| Formula | Symmetry | Case | Functional | Result | measured |
|---|---|---|---|---|---|
| NbMo | Pm-3m | - | r²SCAN | cell volume per atom 16.7 A^3/atom | - |
| ZrN | P63/mmc | +1% uniaxial strain along [0001] | GGA-PBEsol | cell volume per atom 11.8 A^3/atom | unstrained ZrN (Fm-3m): volume = 11.99 Å³/atom (diffraction) |
| Mg2Pb | Fm-3m | - | r²SCAN | formation energy per atom -0.18 eV atom⁻¹ | formation enthalpy = -12.6 kcal/mol, or -0.182 eV/atom |
| SnGeO4 | Cmmm | +1.5% uniaxial strain along [100] | DFT-LDA | calculated smallest valence-to-conduction band gap at the same k-point 1.118 eV | - |
| Zr3Ge3N8 | R3 | - | PET-OMat-S (machine-learned potential) | cell volume per atom 13.8 A^3/atom | - |
| Al5P4As | R3m | - | DFT-LDA | calculated smallest valence-to-conduction band gap at the same k-point 2.213 eV | - |
| MoReS3Se | P3m1 | +1.5% biaxial strain in the (0001) plane | PBE+D3(BJ) | strain perpendicular to the (0001) plane -1.227 % | - |
| alumotantite (AlTaO4) | - | - | PET-OMat-S (machine-learned potential) | cell volume per atom 10.3 A^3/atom | volume = 10.06 Å³/atom (diffraction) |